{"compound": "NaLi₂Rh₃S₆", "space_group": "No. 148", "system": "[0001] axis strained uniaxially by +1.6%", "method": "SevenNet-l3i5 (machine-learned potential)", "volume [Å³ per atom]": 17.0}
{"compound": "AlAsSe", "space_group": "No. 11", "method": "rev-vdW-DF2", "hole mass (harmonic mean over directions) [m_e]": 0.671}
{"compound": "BaNaNiF₆", "space_group": "No. 5", "method": "GGA-PBEsol", "volume [Å³ per atom]": 15.6}
{"compound": "Ni₅AgP", "space_group": "No. 123", "method": "r²SCAN", "density [g/cm³]": 8.634, "mean distance to the nearest neighbour [Å]": 2.313, "lattice constant a [Å]": 3.617, "lattice constant c [Å]": 6.354, "mean distance from the Ni site to its first shell of neighbours [Å]": 2.446}
{"compound": "Hf₂Rh", "space_group": "No. 139", "method": "BEEF-vdW", "formation energy [eV per atom]": -0.62, "observed": "Hf2Rh (Fd-3m): formation enthalpy = -201 kJ/mol (give or take 0.016)"}
{"compound": "V₂AlO₆", "space_group": "No. 12", "system": "in the V₂InO₆ lattice", "method": "r²SCAN", "remark": "doubtful: the average over energy may be far from the value at the Fermi level itself, and can even change the other way", "density of states within about 0.2 eV of the Fermi level [states/eV per atom]": 0.247}
{"compound": "VMnIr2", "space_group": "P4/mmm", "method": "MACE-MPA-0 (machine-learned potential)", "volume [Å³ per atom]": 13.7}
{"compound": "Nb₆CuP₂", "space_group": "No. 189", "method": "GGA-PBEsol", "formation energy [eV per atom]": -0.48}